crystal; space group; theory; remark; result; lab value
NbTaCo3Ir; R3m; MACE-MPA-0 (machine-learned potential); without LO-TO splitting; top optical phonon 334 cm-1; -
MgMnGe; P4/nmm; LDA; -; "density of states within about 0.2 eV of the Fermi level 0.561 states/eV per atom; spin polarisation near the Fermi level 0.66 %; largest spin moment on one atom 1.824 μB"; ordered moment = 3.3 μB (for Mn, give or take 0.1, if the moments lie in the basal plane, at 2 K, by neutron diffraction)
ordered In0.5Ga0.375Al0.125Sb; P-4m2; HSE06; -; calculated band gap 0.54 eV; -
Hf4Co; Ibam; PET-OMat-S (machine-learned potential); -; energy of formation -0.11 eV/atom; -